orthorhombic In₃N₂As (Imm2, No. 44), (001) in-plane biaxial strain of -2%
functional: PBE
density of states within about 0.2 eV of the Fermi energy: 0.111 states/eV per atom

LiNbO3-type magnesium metasilicate
functional: PBE
static εr: 13.9
lab value: MgSiO3 (enstatite, Pbca): static permittivity = 8.23 (natural mineral)

wurtzite boron nitride, at a pressure of 2 GPa
functional: GW (G0W0@PBE)
theoretical bandgap energy: 6.74 eV
lab value: BN (h-BN, P63/mmc) at ambient pressure: band gap = 5.9 eV (approximate)

InN (indium mononitride)
functional: PBE
remark: doubtful
elastic modulus C44: 45.27 GPa
Poisson's ratio (Voigt–Reuss–Hill average): 0.313
HV (empirical estimate): 7.768 GPa
polycrystalline longitudinal elastic wave velocity vl: 5.367 km s⁻¹
transverse sound velocity vt of the polycrystalline aggregate: 2.802 km s⁻¹
θD from the mean sound velocity: 367.9 K
lab value: Vickers hardness = 11.2 GPa, Debye temperature = 660 K (298 K); InN (P63mc): C44 = 55 GPa (film, grazing-incidence inelastic x-ray scattering)

orthorhombic LiBiI₄ (Imma, No. 74), (001) in-plane biaxial strain of +0.5%
functional: PBE+D3(BJ)
remark: doubtful
reciprocal of the direction-averaged inverse hole effective mass: 0.799 m0

Zr2TaNbN4 (Pmm2)
functional: rVV10
ΔHf: -1.44 eV per atom

NaBaCeNbO6 (F-43m)
functional: MACE-MPA-0 (machine-learned potential)
atomic volume: 15.5 Å³/atom

InGaN2 (P-4m2)
functional: LDA
atomic volume: 13.0 Å³/atom